Calculated properties

* HfMo2C3 (P-3m1, No. 164): BEEF-vdW volume per atom 11 Å³ per atom
* Al3P2As (P3m1), -0.75% uniaxial strain along [1-100]: WC volume per atom 21 Å³ per atom
* ordered SrS0.5Se0.5 (P4/mmm, No. 123): SCAN volume per atom 29 Å³ per atom
* Nb3CN2 (P-62m, No. 189): DFT (r2SCAN) volume per atom 11 Å³ per atom
* NbPt3 (Pm-3m, No. 221), biaxial ε∥ = +1%, (001) plane: CHGNet 0.3.0 (machine-learned potential) volume per atom 16 Å³ per atom [expt.: unstrained NbPt3 (P21/m): volume 15.35 Å³/atom (diffraction)]
* BaCdAu2Zn (F222): DFT-PBEsol volume per atom 24 Å³ per atom
* Nb8Ag (I4/mmm, No. 139), biaxial ε∥ = -0.5%, (001) plane: PET-OMat-S (machine-learned potential) volume per atom 18 Å³ per atom
* rocksaline MgMoN2, biaxial ε∥ = -4.5%, (10-10) plane: optB88-vdW volume per atom 9 Å³ per atom [expt.: unstrained MgMoN2 (P63/mmc): volume 9.68 Å³/atom (298 K, diffraction)]
* V8Pd (I4/mmm, No. 139): r2SCAN+SOC volume per atom 13 Å³ per atom
* Ba6Se3TeS2 (C2/m, No. 12), biaxial ε∥ = -2%, (001) plane: DFT-PBEsol volume per atom 34 Å³ per atom
* RuNO2F6 (Cmmm), at 4.5 GPa: r2SCAN+rVV10 volume per atom 11 Å³ per atom
* ordered CdS0.2Te0.4Se0.4 (P1, No. 1): hybrid DFT (HSE06) volume per atom 31 Å³ per atom